Ag10Au2In3Bi (Pmmm) | HSE | calculated E_gap 0.00 eV
Li6Pb4TaNbN8 (C2) | LC-ωPBE | calculated E_gap 6.94 eV
Al2SSe2 (P-3m1) | HSE12 | calculated E_gap 1.56 eV
C22F14 (C2/m), at 4 GPa | DD-r2SCANH | calculated E_gap 3.86 eV; vs experiment: C22F14 (P21/c): band gap 2.5 eV (film, 10 nm)
Ni3Zn2Sn (P-3m1), +2.4% shear deformation between [11-20] and [0001] | GGA-PBEsol | calculated E_gap 0.00 eV
δ-hafnium nitride | vdW-DF | calculated E_gap 0.00 eV; vs experiment: band gap 0 eV (a metal, no gap)
rock-salt cadmium oxide, +2.25% uniaxial deformation along [001] | HSE03 | calculated E_gap 0.55 eV; vs experiment: CdO (Fm-3m): optical gap 2.3 eV (undoped)
In5P4Sb (I-4m2), -0.75% uniaxial strain along [001] | PBE0 | calculated E_gap 1.34 eV
KCoO2 (R-3m) | PBE0 | calculated E_gap 4.77 eV
MnNbO3 (R-3c), spins alternating (0001) planes | BEEF-vdW | calculated E_gap 0.00 eV
Zn2Mg2SSe3 (P3m1) | SCAN0 | calculated E_gap 3.77 eV
W9Cu (Cmmm) | r²SCAN | calculated E_gap 0.00 eV
PtMn7 (P-6m2), on the lattice of PtNi7 | GGA-PBEsol | calculated E_gap 0.00 eV
LaInHgTe3 (Cmcm) | HSE | calculated E_gap 0.96 eV
La6Mn2InGaS14 (P3), nonmagnetic calculation | HISS | calculated E_gap 2.00 eV
C4H10F4GeS2 (P21/c) | HSE06+D3(BJ) | calculated E_gap 5.92 eV
Sc3Co2Ag3 (P-62m) | HSE | calculated E_gap 0.00 eV
VHf3S7Se (P3m1) | HSE12s | calculated E_gap 0.31 eV
AsS2 (R-3m) | r2SCAN+D4 | calculated E_gap 0.00 eV
BaFeNiP2 (F222) | LDA+SOC | calculated E_gap 0.00 eV
BaCu2P2 (P4/nmm), +1.5% biaxial strain in the (001) plane | r²SCAN | calculated E_gap 0.00 eV
Ga2SeTe2 (Imm2) | HSE | calculated E_gap 1.97 eV; vs experiment: Ga2SeTe2 (defect zincblende, vacancies without long-range order, F-43m): band gap 1.27 eV (optical transmission and reflectance)
MgCu2SiTe4 (Amm2), on the lattice of MgCu2GeTe4 | optPBE-vdW | calculated E_gap 0.00 eV
MnRuBr6 (C2/m), -1.6% biaxial strain in the (010) plane | r2SCAN+rVV10 | calculated E_gap 0.00 eV
SnPdTe3Se (P3m1) | HSE12s | calculated E_gap 0.00 eV
WMoCo (P3m1) | GGA-PBEsol | calculated E_gap 0.00 eV
InSc2Al4N7 (R3m), +2% equibiaxial strain in (0001) | HSE | calculated E_gap 2.72 eV
Ga3AlNSb3 (R3m) | LAK | calculated E_gap 0.00 eV
ZrPd5Ga (P4/mmm), +1% uniaxial deformation along [001] | HSE | calculated E_gap 0.00 eV
HfTa3N4 (C2/m) | MS2 | calculated E_gap 0.00 eV
NbTe2 (P63/mmc), -1% biaxial strain in the (0001) plane | HSE06+D3(BJ) | calculated E_gap 0.00 eV; vs experiment: unstrained NbTe2 (phase not stated): band gap 0 eV (metallic, no gap)
FeBi2F8 (C2/m) | r2SCAN+rVV10 | calculated E_gap 0.93 eV